Computed values

In$_{3}$GaAsPSb$_{2}$ (No. 8) | HISS+SOC | mean atomic volume: 28.7 Å3/atom
MgHf$_{3}$N$_{4}$ (No. 221) | SCAN | mean atomic volume: 11.1 Å3/atom
MgZnO$_{2}$ (No. 123), +0.5% uniaxial strain parallel to [110] | GGA-PBEsol | mean atomic volume: 9.6 Å3/atom
ScMoN3 (Pmc21) | r²SCAN+SOC | mean atomic volume: 11.9 Å3/atom
1T-HfSe2 (P-3m1), -1.6% uniaxial strain along [1-100] | LDA | mean atomic volume: 22.9 Å3/atom
YZrCu$_{2}$In$_{2}$ (No. 187) | r²SCAN | mean atomic volume: 20.4 Å3/atom
KAgC$_{2}$N$_{2}$ (No. 12) | GGA-PBEsol | mean atomic volume: 23.6 Å3/atom [experiment: KAgC2N2 (P-31c): volume 23.02 Å³/atom (diffraction)]
Zn$_{2}$SSe (No. 115) | HSE12 | mean atomic volume: 21.4 Å3/atom
CrMo$_{3}$Ru$_{2}$ (No. 166), biaxially strained by -1.2% in the (11$\bar{2}$0) plane | vdW-DF2 | mean atomic volume: 15.8 Å3/atom
Ta$_{6}$C$_{5}$ (No. 12), biaxially strained by +2% in the (001) plane | r²SCAN+SOC | mean atomic volume: 12.3 Å3/atom
CoCuW$_{2}$P$_{4}$ (No. 164) | GGA-PBEsol | mean atomic volume: 13.5 Å3/atom
SrSe (strontium selenide) (No. 194) | vdW-DF3-opt1 | mean atomic volume: 30.0 Å3/atom [experiment: SrSe (Fm-3m): volume 30.23 Å³/atom (diffraction)]
Pb2Ti3O8 (C2/m) | GGA-PBEsol | mean atomic volume: 13.5 Å3/atom
ZrFeRhGa (No. 216), P = 3 GPa | MS-B86bl | mean atomic volume: 14.4 Å3/atom
NaMgCuF$_{6}$ (No. 149) | r²SCAN | mean atomic volume: 12.2 Å3/atom
Rb2PdH4 (P42/mnm) | GGA-PBEsol | mean atomic volume: 20.4 Å3/atom [experiment: volume 20.60 Å³/atom (diffraction)]
In$_{4}$NP$_{3}$ (No. 38) | GFN1-xTB (tight binding) | mean atomic volume: 24.3 Å3/atom
RuPtO$_{4}$ (No. 65), biaxially strained by +2.4% in the (001) plane | HISS | mean atomic volume: 10.7 Å3/atom
C15 NbCo2 (Fd-3m), +1% uniaxial strain along [111] | r²SCAN+SOC | mean atomic volume: 12.4 Å3/atom [experiment: unstrained NbCo2 (Fd-3m): volume 12.95 Å³/atom (diffraction)]
Y$_{4}$AsP$_{2}$Se (No. 10), biaxially strained by +1.5% in the (001) plane | rVV10 | mean atomic volume: 24.4 Å3/atom
GdCuOSe (No. 129), +0.75% uniaxial strain parallel to [100] | HSE06 | mean atomic volume: 17.0 Å3/atom
K$_{4}$Cu$_{4}$SeS$_{3}$ (No. 44) | N12 | mean atomic volume: 21.9 Å3/atom
LaAuSO$_{2}$ (No. 4), biaxially strained by -2.4% in the (001) plane | HSE06 | mean atomic volume: 19.8 Å3/atom
SrCaAl$_{4}$O$_{8}$ (No. 216) | r²SCAN | mean atomic volume: 11.2 Å3/atom